Computed values

compound; space group; case; functional; remark; computed bandgap [eV]; measured
CdI2-type HfS2; -; (0001) in-plane biaxial strain of -3%; HSE03; -; 1.1; unstrained HfS2 (1T octahedral layered, P-3m1): band gap 1.96 eV
GeBi2Te4; -; 2D slab; HSE; -; 0.6; -
ferroelectric NbLiO3; R3c, No. 161; -; PBE0@PBE; -; 6.2; optical gap 3.78 eV (single crystal, indirect, non-reduced crystal, optical absorption)
FeAlBi2O6; R3, No. 146; +3% axial strain along [0001] at fixed cross-section; HSEsol; not the ground state; 3.2; -
In2PAs; Cm; -; GGA-PBE; doubtful: the gap is so narrow that the bands may be crossed or inverted; 0.1; -
SnGeSi2O8; Cmmm, No. 65; external pressure of 10 GPa; HSE06@PBE; -; 5.0; -
CuY2RbS4; Cmcm, No. 63; -; r²SCANh; -; 1.8; -
BaZnBiF; P4/nmm; -; HSE03; -; 0.0; -
ordered WSe0.75Te1.25; P3m1, No. 156; (0001) in-plane biaxial strain of +0.8%; GGA-PBE; -; 0.6; -
W2TaTi; P4/mmm, No. 123; -; PW91; -; 0.0; -
Al3SbAs2; P3m1, No. 156; ε_biax = -4.5% in the (0001) plane, all other strains zero; LDA; -; 0.2; -
Ti4LaCa2NaO12; P-42m, No. 111; (100) in-plane biaxial strain of +1.6%; HSE06+D3(BJ)-ATM; -; 3.3; -
AlNiF5; C2/m, No. 12; (001) in-plane biaxial strain of +0.8%; r²SCAN; -; 2.8; -
Al2ScInO6; P2_1/c, No. 14; (001) in-plane biaxial strain of -0.5%; HSE; -; 3.5; -
CoMn; Pm-3m, No. 221; -; revPBE; -; 0.0; -
Zr2HfCN2; P3m1, No. 156; (11-20) in-plane biaxial strain of -2%; PBE+rVV10L; -; 0.0; -
AlGa2As2Sb; P3m1, No. 156; -; MS2; -; 0.0; -
Ga4SSe2Te3; -; 2D slab; HSE06@PBE; -; 0.8; -
TiTa; Pm-3m; -; GGA-PBEsol; -; 0.0; -
HfSnO4; P4/mmm; -; HSE; -; 2.3; -
NaYSeTe; R3m; -; HSE06@PBE; -; 2.1; -
Li2NaRbO2; Pmn2_1, No. 31; -; r²SCAN; -; 2.1; -
NbLi2AsO6; R3, No. 146; -; HSE06@PBE; -; 4.8; -
Cu2ZnSnS3Se; P1; P1 order with 50% unlike pairs; PBE0; -; 1.9; -